First-principles data

1. K₂VCl₃F(010) surface [Immm], slab thickness = 4.9 Å: PBEsol+SOC (remark: not the ground state) total magnetic moment per atom 0.43 Bohr magnetons per atom
2. FeSbTe(001) surface [P2₁/c], slab thickness = 5.9 Å: PBEsol+SOC total magnetic moment per atom 0.41 Bohr magnetons per atom
3. FeCo₃Pd₃(010) surface [Imm2], slab thickness = 7.1 Å: HSE06 total magnetic moment per atom 1.50 Bohr magnetons per atom
4. Co₅Cu₂(112̄0) surface [R3̄m], slab thickness = 6.2 Å: PBEsol total magnetic moment per atom 1.24 Bohr magnetons per atom
5. Ca₄MnHgO₆ [C2/m]: LDA total magnetic moment per atom 0.41 Bohr magnetons per atom
6. TiMnO4 [I-4m2]: BLYP total magnetic moment per atom 0.50 Bohr magnetons per atom
7. PdNi3 [R-3m]: HSE06 total magnetic moment per atom 0.67 Bohr magnetons per atom; vs experiment: Ni0.75Pd0.25 (alloy, Fm-3m): saturation moment per atom 0.59 μB
8. EuHgPb [P6₃mc]: r2SCAN total magnetic moment per atom 2.34 Bohr magnetons per atom
9. FeIr₂Pt(100) surface [I4̄m2], slab thickness = 5.7 Å: HISS total magnetic moment per atom 1.34 Bohr magnetons per atom
10. CeTeCl, slab cut parallel to the (001) plane, thickness ≈ 8 Å, S substituted for the outermost Te: r2SCAN total magnetic moment per atom 0.33 Bohr magnetons per atom
11. RuCrO4 [Cmmm]: r²SCAN+rVV10 (remark: doubtful) total magnetic moment per atom 0.03 Bohr magnetons per atom
12. Fe₃Ni₂Cu [C2]: v2-sregTM total magnetic moment per atom 1.53 Bohr magnetons per atom
13. Ti₂VSe₆ [C2/m]: r²SCAN+D3(BJ)-ATM total magnetic moment per atom 0.15 Bohr magnetons per atom
14. MnRuRh₂Ga₂ [Cm]: r2SCAN total magnetic moment per atom 0.67 Bohr magnetons per atom
15. CoNi [P6̄m2]: PBEsol+SOC total magnetic moment per atom 1.16 Bohr magnetons per atom; vs experiment: CoNi (alloy, Fm-3m): saturation moment per atom 1.235 μB (magnetic induction)
16. CoAu₂Zn₅, slab cut parallel to the (100) plane, about 8 Å thick, orientation given in the ordered crystal's axes, with silver in place of the outermost gold: r2SCAN (remark: doubtful: the cell isn't fully relaxed) total magnetic moment per atom 0.14 Bohr magnetons per atom
17. BaTb₂PdO₅ [P4/mbm]: HSE06 total magnetic moment per atom 1.33 Bohr magnetons per atom
18. In₂MnTi₂S₆ [C2/m]: r2SCAN total magnetic moment per atom 0.45 Bohr magnetons per atom
19. Ba2SrMnS5O [I4mm]: HSE06 total magnetic moment per atom 0.10 Bohr magnetons per atom
20. CoPdNi₂(110) surface [P4/mmm], slab thickness = 3.6 Å: vdW-DF2 total magnetic moment per atom 0.89 Bohr magnetons per atom
21. Mn2FeCo [R3m], (11-20) surface, 7.3 Å film: PBEsol (remark: doubtful: the cells may be in different spin or electronic states, so their differences needn't come from the stated change) total magnetic moment per atom 1.03 Bohr magnetons per atom
22. MnNi₂(001) surface [I4₁/amd], slab thickness = 16.2 Å: LDA total magnetic moment per atom 1.39 Bohr magnetons per atom
23. Sm2O2S [P-3m1]: mBEEF total magnetic moment per atom 2.00 Bohr magnetons per atom
24. Rb2NaMnO4 [P21/m], (010) surface, 8.9 Å film: PBEsol total magnetic moment per atom 0.25 Bohr magnetons per atom